CuFe (R-3m, no. 166); DFT (PBE) (remark: doubtful: it includes the strain energy of another functional's geometry); heat of formation 0.2 eV per atom [expt.: CuFe (alloy, Fm-3m): formation enthalpy = 25.99 kJ/mol (DSC heat of decomposition into Fe and Cu)]
As2Ga6P3Sb (Cm, no. 8), -1% (010) biaxial strain; DFT (PBEsol); average volume per atom 22 Å³ per atom
rocksalt AgBr; r2SCAN meta-GGA; average volume per atom 24 Å³ per atom [expt.: volume = 24.04 Å³/atom (diffraction)]
FeNi3 (C2/m, no. 12), -0.5% (001) biaxial strain; revPBE; electronic density of states near the Fermi level (within about 0.2 eV) 1.229 states/eV per atom; avg. Fermi velocity vF 2.528 10⁵ m/s; spin polarisation near the Fermi level -74.00 %; largest local spin magnetic moment μ_spin 2.847 μ_B; E(ε) − E(0) 0.433 meV/atom; average in-plane stress (σxx + σyy)/2 (tensile > 0) -1.279 GPa [expt.: unstrained FeNi3 (Pm-3m): ordered moment = 2.75 μB (for Fe, neutron diffraction)]
ordered Al0.5Ga0.5N (C2/m, no. 12); DFT-LDA; theoretical band-gap energy 1.7 eV
monoclinic InSe (C2/m), +2.25% uniaxial strain along [010]; GW (G0W0@PBE); theoretical band-gap energy 1.0 eV [expt.: unstrained InSe (phase not stated): band gap = 1.3 eV (298 K, direct, bulk)]
Se4SnZr (P-3m1, no. 164), +2% equibiaxial strain in (0001), other strain components zero; DFT-LDA; theoretical band-gap energy 0.2 eV
NbO2 (I41/amd, no. 141), -1.5% equibiaxial strain in (001), other strain components zero; SevenNet-l3i5 (machine-learned potential); E(ε) − E(0) 10.20 meV/atom; average in-plane stress (σxx + σyy)/2 (tensile > 0) -9.210 GPa
MoO5V (P4/n, no. 85), -2.4% (001) biaxial strain; HSE06 hybrid DFT; largest local spin magnetic moment μ_spin 1.002 μ_B [expt.: unstrained MoO5V (P4/n): ordered moment = 0.41 μB (for V, 2 K, neutron powder diffraction)]
Al3As2Sb (P3m1, no. 156), -1.5% (0001) biaxial strain; MACE-MPA-0 (machine-learned potential) (remark: without LO-TO splitting); highest optical phonon frequency at Γ 356 cm-1
O2PbZn (P4mm, no. 99); rVV10; crystal density 7.625 g/cm³; average nearest-neighbor distance 2.139 Å; lattice parameter a 4.045 Å; c 4.054 Å; Pb-site bond length averaged over the 4 nearest neighbours 2.401 Å
O6SbScSr2 (I4/m, no. 87); MACE-MPA-0 (machine-learned potential); heat of formation -2.9 eV per atom
In4GaAsSb4 (R-3m); PET-OMat-S (machine-learned potential); C44 25.86 GPa; Poisson's ratio (Voigt–Reuss–Hill average) 0.365; longitudinal wave speed cL in a polycrystal 3.162 km s⁻¹; transverse acoustic velocity vT in polycrystalline form 1.456 km s⁻¹; elastic Debye temperature θD 163.0 K
LaLiP2Pb (Pmmm, no. 47); PET-OMat-S (machine-learned potential); heat of formation -0.7 eV per atom
S5Se3Ta2Ti2 (Pm, no. 6); PBE+D3(BJ); heat of formation -1.1 eV per atom
Mg3Zn3In4N8 (C2); PBE0; theoretical min. direct gap 1.704 eV
ordered MgS0.6Se0.4 (R3m, no. 160); PET-OMat-S (machine-learned potential); average volume per atom 25 Å³ per atom
Cd2Hg2S3Se (Pmm2, no. 25); DFT-LDA; heat of formation -0.4 eV per atom
β-As2Mg3; r2SCAN meta-GGA; average volume per atom 21 Å³ per atom [expt.: As2Mg3 (Pn-3m): volume = 22.70 Å³/atom (diffraction)]
AlBIn2N4 (Pm, no. 6); SevenNet-l3i5 (machine-learned potential); heat of formation -0.3 eV per atom
Al3P2As (P3m1), -1% uniaxial strain along [0001]; DFT (PBEsol); static dielectric constant ε0 11
GeSi3Ti3Zr (Pm, no. 6), +3.6% equibiaxial strain in (001), other strain components zero; DFT (PBE); electronic density of states near the Fermi level (within about 0.2 eV) 0.423 states/eV per atom
AlSbZr6 (C2/m, no. 12), +1% (001) biaxial strain; DFT (PBEsol); maximum first-shell Sb–neighbour separation r_max 3.177 Å; out-of-plane strain normal to (001) -1.216 %
BiMgRb (P4/nmm, no. 129), with the lattice vectors of KMgBi; DFT (PBEsol); harmonic mean of the directional hole effective masses 0.386 m_0; G_VRH 12.98 GPa; polycrystalline Young's modulus (Hill) 33.65 GPa; C11 55.30 GPa; C12 11.41 GPa
ordered W0.625Mo0.375 (P2, no. 3), at 8 gigapascals; r2SCAN meta-GGA; maximum first-shell Mo–neighbour separation r_max 2.722 Å; relative volume change -2.479 %
Mo2Si6V (Fmmm, no. 69); SevenNet-l3i5 (machine-learned potential) (remark: without LO-TO splitting); highest optical phonon frequency at Γ 449 cm-1
NiPtZr2 (P4/mmm, no. 123); EAM (force field) (remark: doubtful: it relaxed to a cell whose proportions differ from the given one's by over 8%); average volume per atom 18 Å³ per atom
K2Mn2Si2O7 (P-31m); PBE+U; net magnetic moment μ 0.0 Bohr magnetons per atom
CO3Tl2 (P63/mcm, no. 193); DFT (PBE) (remark: doubtful: it includes the strain energy of another functional's geometry); heat of formation -1.1 eV per atom [expt.: CO3Tl2 (C2/m): formation enthalpy = -700 kJ/mol (298 K)]
ordered Sc0.75In0.25N (R-3m, no. 166), under uniaxial strain of -1.5% in the [0001] direction; DFT (PBEsol); average volume per atom 11 Å³ per atom
CaMgO6Si2 diopside, under uniaxial strain of -1.5% in the [010] direction; DFT (PBE); maximum first-shell Ca–neighbour separation r_max 2.801 Å; mean strain normal to the load axis 0.345 %
CdSSeZn (P3m1, no. 156), -0.75% (0001) biaxial strain; PBE0; theoretical band-gap energy 2.5 eV [expt.: Cd0.5Zn0.5S0.5Se0.5 (wurtzite, P63mc): band gap = 2.45 eV (film, 300 K, optical transmission)]